DFT results

Within HSE06+D3, an ultrathin sheet of Zr$_3$TiSe$_8$ (zirconium titanium selenide) (R$\bar{3}$m) (1 layer) is found to have a computed lowest direct bandgap of 0.809 eV.

The (010) surface of BaWN3 (C2/m) (3.9 Å film) was studied in DFT-HSE06, where its computed lowest direct bandgap equals 1.597 eV.

the KCaSbI$_6$(11$\bar{2}$0) surface (P312) (7.8 Å film) was studied in AM05, where its computed lowest direct bandgap equals 2.261 eV.

Within DFT-PBEsol, the Ga$_2$Si$_2$O$_7$(0 1 0) surface (P2$_1$/c) (9.4 Å film) is found to have a computed lowest direct bandgap of 2.675 eV.

Within DFT (LDA), NbSe$_2$IBr (P$\bar{1}$) is found to have a computed lowest direct bandgap of 0.876 eV.

Within DFT-HSE06, a (0 1 0) slab of BaMgF$_4$ (barium magnesium fluoride) (Cmc2$_1$) (7.3 Å film) is found to have a computed lowest direct bandgap of 8.578 eV. As measured, bulk BaMgF4 (Cmc21) has an optical gap of 9.5 eV (absorption onset from transmission and excitation spectra).

An ultrathin sheet of GeSbSe (C2/m) (2 layers) was studied in HSE06+D3, where its computed lowest direct bandgap equals 1.349 eV.

A (0 0 1) slab of Cs$_3$AuGe$_4$ (cesium gold germanide) (Pmmn) (12.2 Å film) was studied in vdW-DF3-opt1, where its computed lowest direct bandgap equals 0.562 eV.

Cs$_2$BaI$_4$ (cesium barium iodide) (C2/m) was studied in DFT-HSE06, where its computed lowest direct bandgap equals 4.580 eV.

Within DFT-HSE06, the In$_2$Al$_2$PAs$_3$(11$\bar{2}$0) surface (P3m1) (8.2 Å film) is found to have a computed lowest direct bandgap of 2.217 eV.

Within HISS, an ultrathin sheet of Mo$_2$SSe$_2$Te (Cm) (2 layers) is found to have a computed lowest direct bandgap of 1.741 eV and a direction-averaged hole mass m$_h$ (harmonic mean) of 0.569 m0.

Within DFT-HSE06, a (1 1 0) slab of AlSb (aluminum antimonide) (P4$_2$/mnm) (13.3 Å film) is found to have a computed lowest direct bandgap of 1.228 eV. Experiment gives bulk AlSb (F-43m) a smallest direct gap of 2.15 eV.

A (1 1 0) slab of KVCl$_6$ (potassium vanadium chloride) (F$\bar{4}$3m) (6.8 Å film) was studied in r2SCAN+D3(BJ)-ATM, where its computed lowest direct bandgap equals 1.063 eV.

SrBi$_2$O$_6$ (strontium bismuth oxide) (P$\bar{3}$1m) was studied in HSE06@PBE, where its computed lowest direct bandgap equals 2.897 eV.

A (11$\bar{2}$0) slab of AgCl (silver chloride) (R3m) (6.3 Å film) was studied in DFT-HSE06, where its computed lowest direct bandgap equals 3.296 eV. Measurements on bulk AgCl (phase not stated) find a smallest direct gap of 5.46 eV (4.2 K, exciton peak plus binding energy, optical absorption).

The (110) surface of B4CO4 (I-4) (8.1 Å film) was studied in DFT (LDA), where its computed lowest direct bandgap equals 4.551 eV.